Computed values

Q: What does HSE give for Bi₃InTa₄O₁₆ [P2]?
A: The mean atomic volume is 14 Å3/atom.

Q: What does r2SCAN+rVV10 give for Ba₅OS₄ [I4]?
A: The mean atomic volume is 30 Å3/atom.

Q: What does HSE give for Ca₅Al₂Sb₆ [Pbam]?
A: The mean atomic volume is 29 Å3/atom.

Q: What does r²SCAN give for CdIn₄Sb₄Se [Cm]?
A: The mean atomic volume is 34 Å3/atom.

Q: What does r2SCAN+rVV10 give for InAlN₂ [Pmc2₁]?
A: The mean atomic volume is 13 Å3/atom.

Task: estimate the r2SCAN+rVV10 result for AlTeI [Pnnm].
Answer: mean atomic volume 36 Å3/atom

Q: What does r2SCAN+rVV10 give for CuCdVO₄ [Cmcm]?
A: The mean atomic volume is 12 Å3/atom.
Measurements on it find a volume of 12.72 Å³/atom (diffraction).

Task: estimate the r²SCAN result for MgIn₂S₄ [Fd3̄m].
Answer: mean atomic volume 22 Å3/atom
In experiments on MgIn2S4 (Fd-3m), the volume is 21.80 Å³/atom (diffraction).

Q: What does r²SCAN give for Fe₃Al₂ [Fdd2]?
A: The mean atomic volume is 13 Å3/atom.

Q: What does r²SCAN give for Zn₂SnGeN₄ [Pmn2₁]?
A: The mean atomic volume is 12 Å3/atom.

Task: estimate the r2SCAN+rVV10 result for Cu2WSe4 [I-42m].
Answer: mean atomic volume 23 Å3/atom

Task: estimate the r²SCAN result for LaRh2Al3 [Cmcm].
Answer: mean atomic volume 18 Å3/atom